BeZnSiGeAs4 (C2), atomic ordering with C2 symmetry
functional: LDA
remark: doubtful: it includes the strain energy of another functional's geometry
energy relative to the I-4 order: -1.451 meV/atom

TiNb4 (C2/m)
functional: r2SCAN
shortest distance from Ti to its first shell of neighbours: 2.820 Å
longest distance from Ti to its first shell of neighbours: 3.278 Å

orthorhombic perovskite BTO, applied [001]–[010] shear of +3.6%
functional: r2SCAN
energy relative to the unstrained cell: 1.028 meV/atom
shear stress: 0.528 GPa

LaCuSb (P63/mmc)
functional: PET-MAD-S 1.6 (machine-learned potential)
bulk modulus: 64 GPa

LiBa2CuP2 (P-6m2)
functional: PET-OMat-S (machine-learned potential)
volume: 24.6 Å³/atom

C6H9N3S2 (P21), at 1.5 GPa
functional: GW (G0W0 from r2SCAN)
calculated smallest direct gap: 3.763 eV

AgAu2InBi2 (P-4m2)
functional: SevenNet-0 (machine-learned potential)
lowest optical phonon at the zone centre (negative if imaginary): 22.67 cm⁻¹

FeAlGe (P4/nmm)
functional: r2SCAN
energy of formation: -0.07 eV/atom

CrCo2CuN (P4/mmm)
functional: r2SCAN
density of states within about 0.2 eV of the Fermi level: 0.651 states/eV per atom
spin polarisation near the Fermi level: -21.12 %
largest spin moment on one atom: 2.596 μB

SnGe2C4Si (I-42m)
functional: PBEsol
volume: 12.4 Å³/atom

MnSiAl2 (I4/mmm)
functional: MACE-MPA-0 (machine-learned potential)
elastic constant C44: 77.91 GPa
Poisson's ratio (Hill average): 0.232
longitudinal speed of sound in a polycrystal: 6.840 km/s
transverse speed of sound in a polycrystal: 4.041 km/s
elastic Debye temperature: 566.9 K

monoclinic hafnia, applied [010]–[001] shear of +4.5%
functional: DD-RSH-CAM
calculated smallest direct gap: 6.817 eV
experiment: unstrained HfO2 (monoclinic, P21/c): smallest direct gap = 5.61 eV (powder, 300 K, diffuse reflectance)